Calculated properties

r²SCAN+rVV10 predicts that Ga2 Se3 (I-4m2, tetragonal) has a heat of formation of -0.58 eV per atom. Experimentally, Ga2 Se3 (cubic, F-43m) has a formation enthalpy of -408.8 kJ/mol (298 K).

a learned potential, which relaxed it where DFT didn't predicts that Sr3LaInO6 (R-3c) has a volume of the structure optimised with an ML potential alone of 15.52 Å³ per atom, a formation energy (MLIP relaxation, no DFT) of -2.927 eV per atom and a MLIP E_hull (MLIP-relaxed structure) of 65 meV atom⁻¹.

hybrid DFT (HSE06) gives As3 S6 Sb1 (Pc, monoclinic) a theoretical minimum direct band gap of 2.61 eV.

DFT (r2SCAN) gives pyrargyrite (Ag3SbS3) a theoretical E_P at the smallest direct gap of 0.08 eV.

DFT (LDA) gives Al2 Nb5 W1 Zr4 (Amm2, orthorhombic) a dimensionless spin-fluctuation-mediated repulsion μₛ of 0.41.

r²SCAN+rVV10 gives NaYMgSb2 (P3m1) a net spin moment of 0.00 μB per atom.

DFT (r2SCAN) gives K3 O7 Sc1 Si2 (P63/mmc, hexagonal) a mean atomic volume of 14.4 Å³ per atom. When it is measured, the volume is 14.28 Å³/atom (diffraction).

DFT-PBEsol predicts that Ba2 S3 Th1 (P-3m1, trigonal) (wavelength: 633, thickness: 200) has a reflectivity difference ΔR between polarisations at λ = 633 nm of 1 points.

r²SCAN+D4 gives (H3O)GeCl3 (R3) a crystallographic density D_x of 2.04 g/cm^3 and an energy relative to competing phases of 31 meV atom⁻¹.

r²SCAN+rVV10 gives SrNi2Ge (P63/mmc) a mean atomic volume of 18.8 Å³ per atom.

DFT (r2SCAN) gives ordered TiSb0.5P0.5 (P63/mmc, hexagonal) a net spin moment of 0.00 μB per atom.

r²SCAN+rVV10 predicts that Rb1 Se2 Y1 (R-3m, rhombohedral) (remark: without LO-TO splitting) has a highest phonon wavenumber at q = 0 (without LO–TO splitting) of 212 cm-1.